We ran DFT-r2SCAN on intermetallic Mn₃Co (P4/mmm, no. 123) and found that its shear modulus is 72 GPa and its tensile modulus is 176 GPa.

We ran DFT-r2SCAN on the (1 1 1) surface plane of intermetallic CoPt₂Zn (P4/mmm, no. 123) and found that its molecular O₂ adsorption energy (DFT, r2SCAN) is -1.24 eV.

Experiment gives Bi4O7 (P-1) a volume of 15.47 Å³/atom (diffraction). We ran DFT-r2SCAN on Bi₄O₇ (bismuth oxide) (P1̄, no. 2) and found that its volume is 16 Å^3/atom.

When V₄O₉ (vanadium oxide) (C2/c, no. 15) is calculated with r²SCAN+U, the formation enthalpy is -2.4 eV per atom.